According to GGA-PBEsol, magnesium orthosilicate (space group P-3m1) (ε_biax = +3% in the (0001) plane) (remark: without LO-TO splitting) has a highest Γ-point phonon frequency of 947 cm-1. In experiments on unstrained Mg2SiO4 (spinel, Fd-3m), the highest zone-centre phonon is 837 cm⁻¹ (powder, micro-Raman).

At the HSE03 level, Y2ZrScSn4 (space group Cm) shows a calculated bandgap of 0.00 eV.

According to GGA-PBEsol, Be3Hg2Se3Te2 (space group Cm) has a mean Be-site bond distance (CN = 4) of 2.343 Å.

According to r²SCAN+D3(BJ), InGa2TeSe2 (space group P3m1) (+3.6% equibiaxial strain in (0001), other strain components zero) (remark: without LO-TO splitting) has a highest Γ-point phonon frequency of 277 cm-1.